{"formula": "NbOF3", "sg": "Cmcm", "xc": "HSE06", "calculated Eg^dir [eV]": 4.04, "calculated SOC-corrected band gap [eV]": 4.04}
{"formula": "YInS2", "sg": "R-3m", "xc": "HSE06", "calculated Eg^dir [eV]": 2.79, "ρ [g/cm^3]": 4.31}
{"formula": "M-YTaO4", "xc": "HSE06", "calculated Eg^dir [eV]": 5.87, "calculated SOC-corrected band gap [eV]": 5.71, "measured": "optical gap = 5.0 eV (single crystal, absorption edge from Tauc plots of polarized transmittance), band gap = 5.0 eV (transmittance)"}
{"formula": "NaLaTe2", "sg": "R-3m", "xc": "HSE06", "calculated Eg^dir [eV]": 2.81, "calculated SOC-corrected band gap [eV]": 1.75}
{"formula": "RbCuThSeS2", "sg": "Cmcm", "xc": "HSE06", "calculated Eg^dir [eV]": 2.81}
{"formula": "Sr3AlO4F", "sg": "Pnma", "xc": "HSE06", "calculated Eg^dir [eV]": 6.14}
{"formula": "Sc2ZrO5", "sg": "Cmcm", "xc": "HSE06", "calculated Eg^dir [eV]": 6.36, "ρ [g/cm^3]": 4.03, "ΔE vs. competing phases [meV atom⁻¹]": 3}
{"formula": "Cu3Be2B3Te8", "sg": "P-4", "xc": "HSE06", "calculated Eg^dir [eV]": 1.77}
{"formula": "Mg3Ga8Al2Sn3P16", "sg": "P-42c", "xc": "HSE06", "calculated Eg^dir [eV]": 2.19, "calculated SOC-corrected band gap [eV]": 2.16}
{"formula": "TeSO6", "sg": "C2/m", "xc": "HSE06", "calculated Eg^dir [eV]": 2.41}
{"formula": "Ba3(P2S6)S", "sg": "P63", "xc": "r2SCAN+rVV10", "calculated Eg^dir [eV]": 2.82}
{"formula": "HfTi2Sn3B2O9N2", "sg": "P312", "xc": "HSE06", "calculated Eg^dir [eV]": 2.89, "calculated SOC-corrected band gap [eV]": 2.50}
{"formula": "K2Si4O9", "sg": "P63/m", "xc": "r²SCAN", "calculated Eg^dir [eV]": 5.88}
{"formula": "CsKAgTeBr", "sg": "Cmc21", "xc": "r2SCAN+rVV10", "calculated Eg^dir [eV]": 1.13}
{"formula": "BaRu2O6", "sg": "P-31m", "xc": "HSE06", "calculated Eg^dir [eV]": 2.27}
{"formula": "Be4TeO7", "sg": "F-43m", "xc": "HSE06", "calculated Eg^dir [eV]": 3.53, "calculated SOC-corrected band gap [eV]": 3.53}
{"formula": "B3ON2F", "sg": "P212121", "xc": "HSE06", "calculated Eg^dir [eV]": 6.00}
{"formula": "RbCu2VS4", "sg": "Ama2", "xc": "HSE06", "calculated Eg^dir [eV]": 2.23, "calculated SOC-corrected band gap [eV]": 2.14, "measured": "band gap = 1.45 eV (optical measurement)"}
{"formula": "Ge2P2Se6", "sg": "R-3", "xc": "HSE06", "calculated Eg^dir [eV]": 1.65}
{"formula": "CaTa2O4", "sg": "Pbcm", "xc": "HSEsol", "calculated Eg^dir [eV]": 2.64, "calculated SOC-corrected band gap [eV]": 2.15, "ρ [g/cm^3]": 9.05, "ΔE vs. competing phases [meV atom⁻¹]": 19}
{"formula": "GeTe2", "sg": "I-42d", "xc": "HSE06", "calculated Eg^dir [eV]": 1.59, "calculated SOC-corrected band gap [eV]": 0.58, "measured": "GeTe2 (phase not stated): optical gap = 0.84 eV (film, annealed at 60 °C, partly crystallised, Tauc plot)"}
{"formula": "Si(SO4)2", "sg": "P21/c", "xc": "HSE06", "calculated Eg^dir [eV]": 6.74, "ρ [g/cm^3]": 3.09, "ΔE vs. competing phases [meV atom⁻¹]": 54}
{"formula": "Li4Ni5O12", "sg": "C2/c", "xc": "r2SCAN+U", "calculated Eg^dir [eV]": 0.90}
{"formula": "Li4Zn2InSbS8", "sg": "P2", "xc": "HSE06", "calculated Eg^dir [eV]": 2.23}